DFT results

Compound  Symmetry  Method  Remark  Bulk modulus [GPa]  observed
Ni3Sn4  C2/m, monoclinic  RPBE  -  90  -
delafossite CoPdO2  R-3m, rhombohedral  revPBE+D3  -  213  bulk modulus = 224 GPa (3-layer polytype, powder, high-pressure XRD to 10 GPa)
chalcopyrite ZnSnP2  I-42d  revPBE  -  61  bulk modulus = 69.4 GPa (chalcopyrite, 298 K)
alunite (KAl3(SO4)2(OH)6)  -  PBE0  -  56  -
rock salt EuSe  -  r2SCAN+rVV10  -  50  bulk modulus = 52 GPa (cubic)
hexagonal VB2  -  GGA-PBE  -  285  bulk modulus = 262 GPa (high-pressure X-ray diffraction)
fluorite CdF2  Fm-3m, cubic  r2SCAN+rVV10  -  118  bulk modulus = 106 GPa
Ta4AlC3  P63/mmc, hexagonal  GGA-PBEsol  -  251  bulk modulus = 260 GPa
L12-ordered CoPt3  -  DFT-LDA  -  289  -
alpha-BiB3O6  C2, monoclinic  r2SCAN0  -  55  bulk modulus = 38 GPa (high-pressure powder XRD)
monazite-type PbCrO4  -  RPBE  it relaxed far from the starting structure  18  bulk modulus = 57 GPa (powder, 295 K, X-ray diffraction in a diamond cell)
Rb2CuCl4  Cmce, orthorhombic  LAK  -  20  -